Mg4Nb2O9 in P-3c1, interstitial Al by the study of a defect (r2SCAN, against HSE06's band edges) -> energy of formation of the defect with the Fermi energy at the gap centre, in the growth limit that favours it -0.95 eV, energy to form the interstitial from its elemental reservoir at a mid-gap Fermi level -3.43 eV
FePd$_{3}$ in I4/mmm by DFT-r2SCAN -> formation energy -0.15 eV/atom; vs experimental value: FePd3 (Pm-3m): formation enthalpy = -0.1658 eV/atom (high-temperature direct synthesis calorimetry)
ordered In0.5Ga0.5AlO3 in C2/c by r2SCAN, without spin-orbit coupling, over all directions -> conduction-band effective mass 0.36 m₀
ZnMnSi$_{2}$O$_{6}$ (110) surface in P2$_{1}$/c by DFT-r2SCAN -> surface energy γ 0.91 J m-2
Ca$_{5}$Si$_{3}$ in I4/mcm by DFT-PBEsol -> D$_{calc}$ 2.27 g/cm^3, energy relative to competing phases -7 meV atom⁻¹, total density of states (TDOS) at E$_{F}$ 0.48 per eV per atom; vs experimental value: density = 2.22 g/cm³ (Cr5B3 type, single crystal, X-ray density)
SrNi$_{2}$Zn in Pmma by DFT-r2SCAN -> average volume per atom 18.4 A^3/atom
Cd$_{2}$Ge$_{2}$AsP$_{3}$ in C2, gap: HSE06, wavelength: 589, thickness: 500 by r2SCAN with independent particles and HSE06's gap -> polarization anisotropy of the absorption onset 0.25 eV, absorption coefficient at 589 nm 5.02 per μm, theoretical maximum solar cell efficiency for a film 500 nm thick 27.7 %, electronic contribution to the relative permittivity at the independent-particle level 10.67
MgCd$_{4}$Te$_{5}$ in I$\bar{4}$m2 by r2SCAN+rVV10 -> D$_{calc}$ 5.36 g/cm^3, energy relative to competing phases 1 meV atom⁻¹, cohesive energy (E$_{coh}$) 2.57 eV/atom